Calculated properties

DFT-PBEsol run on ordered BaGaTa₀.₅Nb₀.₅O₅ (space group #2), (001) biaxial strain, ε∥ = +2.4%, ε⊥ = 0 finished: ε(0) = 32
DFT-r2SCAN run on Hf₂CuIr (space group #225) (remark: doubtful) finished: average electron speed at the Fermi level = 4.121 10⁵ m/s
r2SCAN+D3(BJ)-ATM run on KRbH2F4 (space group I422), at 8 GPa (remark: without LO-TO splitting) finished: highest-frequency Γ mode without LO–TO splitting = 1546 cm⁻¹
DFT-HSE06 run on Ga₂O₃ (space group #160), keeping the Al₂O₃ lattice finished: calculated electronic band gap = 5.1 eV [experimental value: unstrained Ga2O3 (β): band gap 4.6 eV (bulk sample, REELS)]
HSE12 run on CdAu₂GeS₂Se₂ (space group #5) finished: calculated Eg^dir = 2.307 eV
DFT-PBEsol run on Fe₃Sn (space group #71) finished: DOS near EF (about ±0.4 eV) = 0.899 states/eV per atom, degree of spin polarisation around EF = -35.07 %, highest spin moment of any atom = 2.599 μ_B [experimental value: Fe3Sn (D0_19, P63/mmc): ordered moment 2.27 μB (for Fe, 77 K)]
PET-OMat-S (machine-learned potential) run on Zr₄TiAg (space group #123) finished: modulus of rigidity (Hill average) = 33.68 GPa, Hill-averaged Young's modulus = 90.13 GPa, elastic stiffness constant C11 = 139.2 GPa, elastic stiffness constant C12 = 52.41 GPa, elastic stiffness constant C13 = 83.55 GPa, elastic stiffness constant C33 = 118.0 GPa
HSE06+D3 run on beta-GaS (space group P63/mmc), +2% uniaxial strain along [11-20] finished: calculated electronic band gap = 2.3 eV [experimental value: unstrained GaS (P63/mmc): band gap 2.5 eV]
DFT-r2SCAN run on MgZnSn (space group #186) finished: V/N = 21 Å^3/atom
DFT (LDA) run on NbMo3C2N2 (space group P-3m1) finished: DOS near EF (about ±0.2 eV) = 0.276 states/eV per atom
DFT-r2SCAN run on WPtAg (space group #129), (001)-plane biaxial strain: +1.2% (remark: without LO-TO splitting) finished: highest-frequency Γ mode without LO–TO splitting = 215 cm⁻¹
PET-OMat-S (machine-learned potential) run on Ru₄NiPd₃Si₄ (space group #121) finished: frequency of the lowest Γ-point optical mode (negative values denote imaginary frequencies) = 48.30 cm⁻¹
DFT-r2SCAN run on B₂S₃ (space group #36) finished: calculated Eg^dir = 2.437 eV
PET-OMAD-S (machine-learned potential) run on ordered Mg₀.₅Cd₀.₅SiAs₂ (space group #82) finished: V/N = 24 Å^3/atom
DFT-r2SCAN run on ordered Sn₀.₆Si₀.₄ (space group #44), +1% axial strain in the [010] direction finished: V/N = 29 Å^3/atom
DFT-PBEsol run on CsCl-type KH, (001)-plane biaxial strain: -1.2% finished: ε(0) = 10
DFT-r2SCAN run on Sb3AlN3P (space group P3m1) finished: ρ = 5.103 g/cm^3, mean nearest-neighbour (NN) spacing = 2.151 Å, cell parameter a = 3.978 Å, c = 11.04 Å, mean first-shell distance at the Sb site = 2.313 Å
DFT-PBEsol run on TiMo₂Si₂C₅ (space group #156) finished: elastic stiffness constant C33 = 411.3 GPa, elastic stiffness constant C44 = 37.42 GPa, Poisson's ratio (Hill) = 0.356, polycrystalline longitudinal sound velocity = 7.798 km s⁻¹, polycrystalline shear wave velocity = 3.686 km s⁻¹, elastic Debye temperature θD = 544.5 K
SevenNet-0 (machine-learned potential) run on Zr₃NbGa₂N₂ (space group #156), keeping the Ti₃NbGa₂N₂ lattice finished: frequency of the lowest Γ-point optical mode (negative values denote imaginary frequencies) = 69.64 cm⁻¹
PBEsol+U run on CdZn4Se4Te (space group R3m) finished: V/N = 24 Å^3/atom
DFT-HSE06 run on NaBiS₂ (space group #166) finished: calculated electronic band gap = 2.1 eV [experimental value: NaBiS2 (alloy, Fm-3m): band gap 1.4 eV (nanostructure, optical absorption)]
DFT-HSE06 run on CaZrHf2O7 (space group C2), +2% biaxial strain in the (001) plane (remark: doubtful: two programs disagree under PBEsol) finished: longest center-to-vertex distance in the O coordination polyhedron = 2.369 Å
PET-OMat-S (machine-learned potential) run on VWAuPt (space group #47), keeping the VWRhPt lattice (remark: without LO-TO splitting) finished: highest-frequency Γ mode without LO–TO splitting = 228 cm⁻¹
DFT-PBEsol run on CrAlGa₃ (space group #166) finished: elastic Debye temperature θD = 460.7 K
DFT-PBEsol run on SrPtTe (space group #109) (remark: without LO-TO splitting) finished: highest-frequency Γ mode without LO–TO splitting = 181 cm⁻¹
DFT-r2SCAN run on K2Al2SeS3 (space group P1) finished: avg. distance from Se to its 2 NNs = 2.405 Å
DFT-r2SCAN run on SrAg₂P (space group #119) finished: ρ = 5.797 g/cm^3, mean nearest-neighbour (NN) spacing = 2.659 Å, cell parameter a = 4.467 Å, c = 9.597 Å, ⟨dNN⟩ (Ag site, 2-fold coordination) = 2.453 Å
SevenNet-0 (machine-learned potential) run on CuSiAsO (space group #160) (remark: without LO-TO splitting) finished: highest-frequency Γ mode without LO–TO splitting = 730 cm⁻¹
DFT-PBEsol run on Hf₂TiN₃ (space group #139) finished: formation energy per atom = -1.9 eV atom⁻¹
DFT-r2SCAN run on Co₃Ni (space group #221) finished: calculated electronic band gap = 0.0 eV
DFT-r2SCAN run on Pb₃Sn₃S₂Se₄ (space group #164), +2.25% axial strain in the [11̄00] direction finished: V/N = 28 Å^3/atom
DFT (LDA) run on half-Heusler ScAuSn (space group F-43m) finished: V/N = 22 Å^3/atom [experimental value: volume 22.04 Å³/atom (diffraction)]